Computed values

formula, symmetry, system, theory, remark, result, experiment
Cd3Mg2Se2Te3, R3m, -, MACE-MPA-0+D3(BJ) (machine-learned potential), -, lowest optical phonon frequency at Γ (imaginary shown as negative) 18.46 cm-1, -
LaTlOSe₂, No. 39, -, HSE06, -, calculated minimum direct band gap 1.622 eV, -
Al₄GaN₅, No. 71, -3.6% equibiaxial strain in (001), PET-OMAD-S+D3(BJ) (machine-learned potential), -, E(ε) − E(0) 46.67 meV per atom; mean in-plane stress (negative in compression) -26.64 GPa, -
Ga₃Al₂P₅, No. 119, -, LDA, -, cell volume per atom 19.8 Å³/atom, -
PdAuAgGa, No. 119, -, PBEsol, without LO-TO splitting, highest Γ-point phonon frequency 187 cm-1, -
Ga4N3P, Cm, -, LDA, -, enthalpy of formation -0.42 eV atom⁻¹, -
As₂S₂Se, No. 160, -, r²SCAN+D3(BJ), doubtful: two programs disagree under rev-vdW-DF2, hole conductivity effective mass (directional harmonic mean) 1.201 mₑ, -
tetragonal rutile VO₂, -, +0.75% equibiaxial strain in (110), v2-sregTM, -, mean density of states in a window of roughly ±0.2 eV centred on EF 0.489 states/eV per atom; spin polarization around the Fermi energy 99.96 %; maximum local spin moment 1.077 μ_B, -
half-Heusler ZrNiGe, -, +1.5% equibiaxial strain in (001), evGW0@r²SCAN, -, calculated minimum direct band gap 1.833 eV, -
GaAl₅N₆, No. 156, -3% [0001] uniaxial strain, PBEsol+D3(BJ), -, cell volume per atom 10.3 Å³/atom, -
LiBSe₂, No. 122, -, SOGGA, -, mean electronic dielectric constant ε∞ 6.431; long-wavelength refractive index n∞ averaged over polarisation directions 2.536; optical anisotropy Δn (ne − no) 0.024, -
Sr₂AuBiO₆, No. 12, "+1.6% equibiaxial strain in (010), other strain components zero", r2SCAN, -, E(ε) − E(0) 5.507 meV per atom; mean in-plane stress (negative in compression) 3.521 GPa, -
YInO3, Pnma, -, r2SCAN, -, static k value 35.3, "YInO3 (P63cm): static permittivity = 10 (295 K, impedance spectroscopy)"
NaGaO₂, No. 160, -, r2SCAN, -, cell volume per atom 10.4 Å³/atom, NaGaO2 (Pna21): volume = 13.12 Å³/atom (diffraction)
Au3VTe4, P-43m, -, PET-OMAD-S+D3(BJ) (machine-learned potential), -, enthalpy of formation 0.06 eV atom⁻¹, -
Mo2Ag2Cu, I4mm, at 4 GPa, EAM (force field), doubtful: it relaxed to a cell whose proportions differ from the given one's by over 8%, lowest optical phonon frequency at Γ (imaginary shown as negative) 77.46 cm-1, -
Ca₂P, No. 58, -, WC, -, enthalpy of formation -0.90 eV atom⁻¹, -
Co₂FeSn, No. 123, -, r²SCAN+rVV10, -, mean density of states in a window of roughly ±0.2 eV centred on EF 0.237 states/eV per atom; mean Fermi velocity ⟨vF⟩ 6.673 10⁵ m/s; spin polarization around the Fermi energy 21.61 %; maximum local spin moment 3.165 μ_B, -
SrCdZn2Si2, P-3m1, -, optB86b-vdW, -, enthalpy of formation -0.13 eV atom⁻¹, -
Rb₂SeBr₄, No. 139, -, r2SCAN, -, enthalpy of formation -1.32 eV atom⁻¹, -
Zr₂S₃Se, No. 164, -, MACE-MPA-0+D3(BJ) (machine-learned potential), -, enthalpy of formation -1.56 eV atom⁻¹, -
BaLa2O4, Fd-3m, -, HSE06, -, bulk modulus K 94 GPa, -
In₃GaO₆, No. 146, -, r2SCAN, -, calculated bandgap 2.05 eV, -
SiGe3O8, P2, -, r2SCAN, -, cell volume per atom 8.7 Å³/atom, -
GaSe, No. 194, -, LDA, -, cell volume per atom 23.6 Å³/atom, GaSe (P-6m2): volume = 24.14 Å³/atom (diffraction)
AuCd-type NbPt, -, -, r2SCAN, -, unit-cell edge length a 4.625 Å; length of lattice vector b 2.788 Å; c 5.034 Å; density 14.74 g/cm^3; average nearest-neighbor distance 2.788 Å, -
SrPdH₆, No. 166, -, PBEsol, -, lowest optical phonon frequency at Γ (imaginary shown as negative) 92.41 cm-1; mean electronic dielectric constant ε∞ 5.939; long-wavelength refractive index n∞ averaged over polarisation directions 2.437; optical anisotropy Δn (ne − no) 0.082, -
zinc blende MgTe, -, -, LC-ωPBE, -, calculated bandgap 7.84 eV, band gap = 3.5 eV (quoted in the Experimental column of Table 1)
AlIn₃O₄F₄, No. 156, -, PBEsol, -, static k value 9.2, -
Ba₂Cu₃S₅, No. 65, +3% equibiaxial strain in (001), WC, -, cell volume per atom 24.4 Å³/atom, -
NiAuCu₂, No. 160, -, BLYP, -, net magnetic moment μ 0.05 μB per atom, -
MoPd₄, No. 166, -1.5% equibiaxial strain in (0001), PBEsol, -, mean density of states in a window of roughly ±0.2 eV centred on EF 1.266 states/eV per atom; E(ε) − E(0) 9.649 meV per atom; mean in-plane stress (negative in compression) -7.341 GPa, -